Task: estimate the HSE06 momentum matrix elements and transition energies result for the Ba dopant in Al6Ga30N36.
Answer: radiative C_n 0.154 10⁻¹³ cm³/s

Q: What does r2SCAN give for Cu2Mo2Ti3Mg (space group P4/mmm, tetragonal)?
A: The D_calc is 6.56 g/cm³, the ΔE vs. competing phases is 52 meV atom⁻¹, the atomization energy per atom is 4.42 eV/atom and the DOS at the Fermi level is 0.89 per eV per atom.

Q: What does r2SCAN+rVV10 give for TlBO3 (space group C2/c)?
A: The formation energy is -1.69 eV/atom.

Task: estimate the RPBE result for the (112) facet of NiCeSi (space group I41md, tetragonal).
Answer: N adsorption energy (RPBE) -1.23 eV

Task: estimate the PBE result for the F-Si(O)-S-Si-OH surface dimer.
Answer: strain and steric energy 0.81 eV per dimer and ionization energy 5.82 eV

Task: estimate the PBE result for the (110) facet of Mg3Ac (space group Fm-3m, cubic).
Answer: surface formation energy 0.72 J/m2

Task: estimate the r2SCAN+rVV10 result for Rb2SnCl4 (space group Fmm2).
Answer: formation energy -1.80 eV/atom

Q: What does VASP (PBE, rigid bands) give for H|Ge2Si1|H at −1% strain with 6×10¹² electrons per cm²?
A: The energy-gap Stark shift is 78 meV, the gate bias voltage is 1.63 V and the capacitive equivalent thickness is 1.76 nm.

Task: estimate the r2SCAN+rVV10 result for NiBaN (space group P42/mmc, tetragonal).
Answer: D_calc 6.35 g/cm³, atomization energy per atom 4.54 eV/atom and DOS at the Fermi level 0.42 per eV per atom

Task: estimate the r2SCAN+rVV10 result for Pt2PdBa6Te (space group C2/m, monoclinic).
Answer: formation energy -0.83 eV/atom

Task: estimate the VASP (PBEsol with hybrid band edges) result for GaAs, doped with 10^18.5 cm⁻³ Zn, grown at 850 °C with anion share 0.
Answer: log10 of the free hole concentration p in cm⁻³ 18.50, acceptor depth 0.0223 eV, log10 of the number of compensating elementary charges per cm³ 14.39 and dopant chemical potential relative to saturation -0.364 eV

Task: estimate the HSE06 result for RbPbBr3 (space group Cmcm).
Answer: theoretical band gap E_g 3.56 eV

When SiC (F-43m) is measured, the density is 3.2 g/cm³ (β, powder) and the cohesive energy is 6.48 eV per atom (with the zero-point energy taken out).
Task: estimate the r2SCAN+rVV10 result for 3C-SiC.
Answer: D_calc 3.23 g/cm³, ΔE vs. competing phases -324 meV atom⁻¹ and atomization energy per atom 6.59 eV/atom

Q: What does our DFT code (rVV10) give for CAN-SiO2 with 3 bridging CF2 groups?
A: The static dielectric constant is 3.51, the BE of H2O is 33.0 kJ/mol and the D_calc is 1.95 g/cm³.

Task: estimate the r2SCAN+rVV10 result for SnZrGe (space group P4/nmm, tetragonal).
Answer: average volume per atom 21.2 Å³/atom

Q: What does r2SCAN+rVV10 give for Cs5TeCl4 (space group I4/m)?
A: The average volume per atom is 36.6 Å³/atom.

Task: estimate the r2SCAN result for LiZnTa4O12 (space group Cmmm).
Answer: average volume per atom 11.5 Å³/atom

Measurements on BiSeI (Pnma) find a volume of 32.34 Å³/atom (293 K, diffraction).
Q: What does r2SCAN+rVV10 give for BiSeI (space group P3m1, trigonal)?
A: The average volume per atom is 34.7 Å³/atom.

Q: What does r2SCAN give for Tl2Ti2O7 (space group Fd-3m)?
A: The theoretical band gap E_g is 0.00 eV.

Q: What does PBE give for In2Ni11Ca7 (space group P-3m1, trigonal)?
A: The formation energy is -0.18 eV/atom.

Task: estimate the r2SCAN+rVV10 result for ZrBaN2 (space group P4/nmm, tetragonal).
Answer: net spin moment 0.00 μB/atom

Q: What does r2SCAN give for MgPtIn (space group F-43m)?
A: The net spin moment is 0.00 μB/atom.

Task: estimate the r2SCAN+rVV10 result for ZnTlCl3 (space group Pnma, orthorhombic).
Answer: average volume per atom 24.1 Å³/atom

Task: estimate the r2SCAN+D4 result for AlGeS (space group R-3m).
Answer: net spin moment 0.00 μB/atom